Calculated properties

- Na2LiWO3Br3 (R3): PET-OMAD-S (machine-learned potential) cell volume per atom 19.1 Å³ per atom
- Zn4TaSc (P63mc, No. 186): HSE06 cell volume per atom 15.9 Å³ per atom
- Y4AlSb5 (I4/m): PET-OMAD-S (machine-learned potential) cell volume per atom 27.7 Å³ per atom
- Sn2Pd2Nd (I4/mmm, No. 139): MACE-MPA-0 (machine-learned potential) cell volume per atom 23.1 Å³ per atom
- CuMg7O8 (R-3m, No. 166), at 15 GPa: MACE-MPA-0 (machine-learned potential) cell volume per atom 8.9 Å³ per atom
- PtCoMnMg (P-42m, No. 111): PBEsol cell volume per atom 13.3 Å³ per atom
- ordered Na0.25Li0.75O (P-1, No. 2), P-1 order with 56% unlike pairs: PBEsol (remark: doubtful: the cells may differ in a second way, such as a distortion that only some of them made, so their differences needn't come from the stated change) cell volume per atom 9.9 Å³ per atom
- Cu2Pt5Nb (I4/mmm, No. 139): r2SCAN cell volume per atom 14.6 Å³ per atom
- M-type TaLuO4 (C2/c, No. 15), +0.5% biaxial strain in the (001) plane: PET-OMat-S (machine-learned potential) cell volume per atom 12.0 Å³ per atom [expt.: unstrained TaLuO4 (P2/c): volume = 11.92 Å³/atom (diffraction)]
- Mg6SeS2Te3 (P31m): r²SCAN+D4 cell volume per atom 28.1 Å³ per atom
- Hf3Cd2O8 (C2/m, No. 12): PET-OMat-S (machine-learned potential) cell volume per atom 14.3 Å³ per atom
- Au2RbPSe4 (I222, No. 23), +2.25% biaxial strain in the (001) plane: PET-MAD-S 1.6 (machine-learned potential) cell volume per atom 30.0 Å³ per atom
- B1-MoN (Fm-3m): MS2 cell volume per atom 10.1 Å³ per atom [expt.: MoN (P63mc): volume = 10.01 Å³/atom (diffraction)]
- La2Mo4O15 (P21/c), +0.5% biaxial strain in the (001) plane: r2SCAN cell volume per atom 14.8 Å³ per atom
- PuPd2Si2 (I4/mmm), +0.8% biaxial strain in the (110) plane: PBEsol cell volume per atom 16.7 Å³ per atom
- Al3RuNi (Cmcm, No. 63): r2SCAN cell volume per atom 13.1 Å³ per atom
- Tl3AgAu2Ca3 (P-62m, No. 189), +3% biaxial strain in the (0001) plane: PBEsol cell volume per atom 24.2 Å³ per atom
- SnInCuTeSe3 (P1, No. 1), +1.2% uniaxial strain along [010]: PBEsol cell volume per atom 27.2 Å³ per atom
- InAl4PSb4 (I-4): PBEsol cell volume per atom 27.9 Å³ per atom
- La2SbSe (Imma, No. 74): PBEsol cell volume per atom 30.5 Å³ per atom
- Ga5PAs4 (Imm2), +1.5% biaxial strain in the (001) plane: r2SCAN cell volume per atom 22.6 Å³ per atom
- Al5RhZr (P4/mmm, No. 123): SOGGA cell volume per atom 16.6 Å³ per atom
- W5Ti2 (Fmmm, No. 69): EAM (force field) cell volume per atom 16.4 Å³ per atom
- InCuAuZr (F-43m, No. 216): WC cell volume per atom 17.6 Å³ per atom